According to OFR2, NiIrSi (space group Pnma) has a magnetic moment of 0.00 μB/atom. At the r2SCAN+rVV10 level, BaZnO₂ (barium zinc oxide) (space group P3₁21) shows a density of 5.88 g/cm³, an energy above competing phases of 7 meV/atom and a cohesive energy of 4.71 eV/atom. At the r2SCAN level, Ta4GaB (space group P4/mcc) shows a formation energy of -0.49 eV/atom. According to HSE06, MgBe₂Se₃ (magnesium beryllium selenide) (space group Cmc2₁) has a calculated least direct gap of 4.48 eV and a calculated band gap with spin-orbit coupling of 4.23 eV. According to r2SCAN, Gd₃Ni₇B₂ (gadolinium nickel boride) (space group P6₃/mmc) (remark: the magnetic order is undecided) has a magnetic moment of 0.60 μB/atom. Measurements on Gd3Ni7B2 (P63/mmc) find a saturation moment per atom of 1.74 μB (4.2 K, at 7 T). According to the study of a defect (r2SCAN+rVV10, against HSE06's band edges, with one trapped carrier's self-interaction removed), substitutional Sb on the Te site (Sb_Te) in CdZnTe₂ (cadmium zinc telluride) (space group I4̄2d) has a defect's formation energy in mid-gap, under the growth that favours it of 0.44 eV. According to r2SCAN+U+rVV10, CaIrO3-type Fe₂O₃ has a volume of 9.5 Å³/atom. Measurements on Fe2O3 (R-3c) find a volume of 10.06 Å³/atom (diffraction). According to r2SCAN+rVV10, the Te₅O₄F₂₂ (105) surface (space group I4₁/a) has a surface energy of 0.11 J/m2. At the r2SCAN level, the (101̄0) face of LiTl₃Mo₂O₈ (lithium thallium molybdenum oxide) (space group P6₃mc) shows a surface energy of 0.25 J/m2. At the r2SCAN level, the InSbO₄ (101̄) surface (space group P2/c) shows a surface energy of 1.37 J/m2. According to QSGW, Ba5Bi2O2 (space group P4/mmm) has a calculated band gap of 1.32 eV. According to r2SCAN, a neutral Fe-site vacancy (V_Fe) in intermetallic Er₂FeIr₃ (space group P6₃/mmc) (Fe-rich limit) has a formation energy of 2.10 eV. According to r2SCAN, intermetallic Hf₂ReOs (space group Fm3̄m) has a magnetic moment of 0.00 μB/atom. At the r2SCAN level, F in an interstitial position (Fᵢ) in TiGeSi (space group C2/c) shows a binding energy of one added F atom of 0.80 eV, a volume that one added F atom takes up of 14.3 Å³ and a change of the cell's net moment with one F atom added of 0.00 μB. At the HSE06 level, Ga₂S₃ (gallium sulfide) (space group R3̄m) shows a calculated least direct gap of 1.44 eV. Experiment gives Ga2S3 (Cc) a band gap of 3.2 eV. According to r2SCAN, a neutral Se-site vacancy (V_Se) in CdZnSe₂ (cadmium zinc selenide) (space group P4̄m2) (Se-rich limit) has a formation energy of 2.96 eV.